Calculated properties

Mn1 O8 Sn2 Ta1 in Cmmm, no. 65 | DFT-r2SCAN | unit-cell parameter a: 6.567 Å | b-axis lattice constant: 6.686 Å | c lattice constant: 6.318 Å | theoretical density: 7.198 g/cm³ | average nearest-neighbor distance: 1.980 Å
Se4 Ta1 Te2 W2 in P3m1, no. 156 | r2SCAN+rVV10 | unit-cell parameter a: 3.377 Å | c lattice constant: 21.15 Å | theoretical density: 8.899 g/cm³ | average nearest-neighbor distance: 2.623 Å
beta-GaSe in P63/mmc, no. 194 | HSE06+D3 | unit-cell parameter a: 3.762 Å | c lattice constant: 16.35 Å | theoretical density: 4.930 g/cm³ | average nearest-neighbor distance: 2.454 Å | shortest Ga–neighbor distance in the first coordination shell: 2.449 Å | longest Ga bond length in the first coordination shell: 2.458 Å [experiment: a = 3.755 Å (β (GaS type), β assignment uncertain), density 5.03 g/cm³ (hexagonal)]
Au1 In4 Ni2 in R-3m, no. 166 | DFT-r2SCAN | unit-cell parameter a: 4.202 Å | c lattice constant: 27.05 Å | theoretical density: 9.317 g/cm³ | average nearest-neighbor distance: 2.638 Å
S1 Se5 Sn5 Te4 in P3m1, no. 156, +1% biaxial strain in the (0001) plane | r2SCAN+D3(BJ) | unit-cell parameter a: 3.957 Å | c lattice constant: 31.66 Å | theoretical density: 5.921 g/cm³ | average nearest-neighbor distance: 2.795 Å | shortest Te–neighbor distance in the first coordination shell: 2.899 Å | longest Te bond length in the first coordination shell: 2.915 Å
Pd4CuAgSn2 in P4/nmm, at 16 GPa | DFT-r2SCAN | unit-cell parameter a: 4.322 Å | c lattice constant: 12.68 Å | theoretical density: 11.70 g/cm³ | average nearest-neighbor distance: 2.664 Å | shortest Pd–neighbor distance in the first coordination shell: 2.630 Å | longest Pd bond length in the first coordination shell: 3.305 Å
orthorhombic PdSi | DFT-r2SCAN | unit-cell parameter a: 5.575 Å | b-axis lattice constant: 3.465 Å | c lattice constant: 6.128 Å | theoretical density: 7.548 g/cm³ | average nearest-neighbor distance: 2.437 Å | shortest Pd–neighbor distance in the first coordination shell: 2.437 Å [experiment: a = 5.65, b = 3.4, c = 6.15 Å (powder, X-ray diffraction, on the paper's own axes), density 7.69 g/cm³]
Al1 Bi2 Ga1 in Ama2, no. 40 | DFT-PBEsol | unit-cell parameter a: 8.993 Å | b-axis lattice constant: 8.971 Å | c lattice constant: 12.63 Å | theoretical density: 6.711 g/cm³ | average nearest-neighbor distance: 2.740 Å
Nb1 Ru4 V1 Zn2 in P4/mmm, no. 123, -1% uniaxial strain along [110] | DFT-r2SCAN | unit-cell parameter a: 3.061 Å | c lattice constant: 11.90 Å | theoretical density: 10.12 g/cm³ | average nearest-neighbor distance: 2.607 Å | shortest Nb–neighbor distance in the first coordination shell: 2.650 Å | longest Nb bond length in the first coordination shell: 2.671 Å
Ag1 Al2 Cu1 S4 in I-42m, no. 121, at 5 GPa | DFT-HSE06 | unit-cell parameter a: 5.200 Å | c lattice constant: 11.10 Å | theoretical density: 3.914 g/cm³ | average nearest-neighbor distance: 2.274 Å | shortest Cu–neighbor distance in the first coordination shell: 2.283 Å | longest Cu bond length in the first coordination shell: 2.283 Å
Cu1 Ni1 Si1 Sr1 in P63mc, no. 186, +1.6% uniaxial strain along [11-20] | DFT-r2SCAN | unit-cell parameter a: 4.059 Å | c lattice constant: 10.58 Å | theoretical density: 5.181 g/cm³ | average nearest-neighbor distance: 2.511 Å | shortest Cu–neighbor distance in the first coordination shell: 2.379 Å | longest Cu bond length in the first coordination shell: 2.468 Å
K1 Mg2 Pb2 Rb3 in Pm, no. 6 | DFT-r2SCAN | unit-cell parameter a: 7.243 Å | b-axis lattice constant: 6.693 Å | c lattice constant: 7.350 Å | theoretical density: 3.646 g/cm³ | average nearest-neighbor distance: 3.368 Å | β (conventional cell): 104.2 °